Computed values

MS-B86bl run on WMn2Si (P4/mmm), Ge substituting for Si, 1 in 8 finished: energy of substitution = 0.79 eV
GGA-PBEsol run on Pt₂NiSi₄ (R-3m, no. 166) finished: frequency of the lowest Γ-point optical mode (negative values denote imaginary frequencies) = 45.38 cm⁻¹
SOGGA run on DyCu₄Al₈ (C2/m, no. 12), Pd substitutional on Cu, 1 of 8 replaced finished: DOS within ~0.4 eV of E_F = 0.579 states/eV per atom, spin polarization near the Fermi level = -57.50 %, total spin moment per cell = 9.149 μ_B, largest atomic spin magnetic moment = 4.591 μ_B
r²SCAN run on MgLa₂Zn₃Al₄ (P-4m2, no. 115) finished: a-axis lattice constant = 4.342 angstrom, c-axis lattice parameter = 11.03 angstrom
EV93 run on Sc2S3 (R-3c), (10-10) surface, 5.5 Å film finished: ionisation energy = 6.49 eV
r²SCAN run on InGa₅P₄As₂ (Cm, no. 8), neutral As on the P site (site 3 of 4), pure-element reservoirs, 36-atom supercell finished: E_form = 0.11 eV
PET-OMat-S (machine-learned potential) run on HfZr₂Fe₇Co₂ (C2, no. 5) finished: cell volume per atom = 13.7 Å3/atom
HSE run on WC-type MoN (P-6m2, no. 187), Sb substitutional on Mo, 12.5% Sb doping finished: DOS within ~0.4 eV of E_F = 0.361 states/eV per atom
HSE run on Nb₂PdSi₂ (P4/mbm, no. 127), Ti substitutional on Nb, 1 of 12 replaced finished: energy of substitution = -0.45 eV
N12 run on Mg₃Cd₂Zn₃Se₈ (Pm, no. 6), Hg substitutional on Zn (site 2 of 3), 1 of 6 replaced (remark: doubtful: it includes the strain energy of another functional's geometry) finished: energy of substitution = 0.86 eV
r2SCAN+D3(BJ) run on SrAgBi(110) (F-43m, no. 216), film 5.0 angstroms in thickness finished: surface formation energy = 0.75 J/m²
HSE run on Zr₂Ta₂MoC₅ (Cm, no. 8), P substitutional on C (next to 6 Ta), 1 of 15 replaced finished: DOS within ~0.4 eV of E_F = 0.276 states/eV per atom
MACE-MPA-0 (machine-learned potential) run on Fe₅CoPtNi₅ (Cm, no. 8) finished: polycrystalline transverse sound velocity = 2.903 km s⁻¹, θ_D from elastic constants = 423.8 K
GGA-PBEsol run on Ba₂CrNbO₆ (Fm-3m, no. 225) (remark: not the ground state) finished: cell volume per atom = 12.7 Å3/atom
HSE run on CaRuO3 (Cmcm), Pt substituting for Ru, 1 in 6 finished: DOS within ~0.4 eV of E_F = 0.199 states/eV per atom
GGA-PBEsol run on LaPt₂B₂C (I4/mmm, no. 139) finished: cell volume per atom = 13.2 Å3/atom
r²SCAN run on Ti2Ir6B (P4/mmm), Ru substituting for Ir (13-fold site), 1 in 24 finished: DOS within ~0.4 eV of E_F = 0.344 states/eV per atom
HSE run on La₂YLuO₆ (R3, no. 146), neutral interstitial Lu, 30 atoms/cell (remark: doubtful: the cell, or its vacuum, may be too small for this result) finished: theoretical largest gap near E_F = 3.240 eV
r2SCAN+rVV10 run on CsLiFeS₂ (Cmme, no. 67), Br substitutional on S, 1 of 12 replaced finished: total spin moment per cell = 23 μ_B, largest atomic spin magnetic moment = 3.372 μ_B
GGA-PBEsol run on Y₃Ga₂SnGe (Cm, no. 8) finished: cell volume per atom = 22.6 Å3/atom
r²SCAN run on ZrTi₃Au₄ (P4mm, no. 99), neutral O in an interstitial position, 32 atoms/cell finished: max. displacement of host atoms = 0.159 angstrom
HSE12s run on SrCu₂As₂(100) (P4/nmm, no. 129), film 4.2 angstroms in thickness finished: theoretical E_gap = 0.00 eV; vs measured: bulk SrCu2As2 (I4/mmm): band gap 0 eV (metallic, no gap)
rev-vdW-DF2 run on TiIr5 (Cmmm), (100) surface, 7.6 Å film finished: DOS within ~0.2 eV of E_F = 1.172 states/eV per atom
HSE run on Ba4Au3 (P-1), Hf substituting for Ba (5-fold site), 1 in 20 finished: DOS within ~0.4 eV of E_F = 0.660 states/eV per atom
HSE run on MgHg2Zn2Te5 (R3m), (11-20) surface, 6.7 Å film finished: conduction band minimum below the vacuum level = 3.60 eV
GGA-PBEsol run on Ti4N2PSb (P-6m2), C substituting for P, 1 in 4 finished: energy of substitution = 2.45 eV
PET-MAD-S 1.6 (machine-learned potential) run on Cu8P (I4/mmm), (100) surface, 3.8 Å film finished: surface formation energy = 1.73 J/m²
GGA-PBEsol run on SnGeSi₄ (P3m1, no. 156), As substitutional on Sn (next to 1 Ge and 3 Si), 1 of 6 replaced (remark: doubtful: the cell isn't fully relaxed) finished: energy of substitution = 0.04 eV
r²SCAN run on SrScAgSSe₂ (Cmcm, no. 63) finished: E_form = -1.66 eV/atom
rSCAN run on PbCdSe₂(10-10) (P6₃mc, no. 186), film 3.7 angstroms in thickness (remark: doubtful: it includes the strain energy of another functional's geometry) finished: surface formation energy = 0.28 J/m²
GGA-PBEsol run on LaPd₄Al₂ (I4/mmm, no. 139) finished: E_form = -0.84 eV/atom
GGA-PBEsol run on La6AgIn5 (Cmmm), (010) surface, 8.2 Å film finished: DOS within ~0.2 eV of E_F = 1.249 states/eV per atom